crystal; symmetry; case; theory; remark; result; expt.
PtTe; P4₂/mmc; (101) face, thickness t = 6.8 Å; HISS; -; computed band gap 0.00 eV; bulk PtTe (R-3m): band gap = 0 eV (a metal, no gap)
galena (lead monosulfide); -; (110) face, thickness t = 6.3 Å; LDA; doubtful: it includes the strain energy of another functional's geometry; surface energy 0.74 J/m^2; -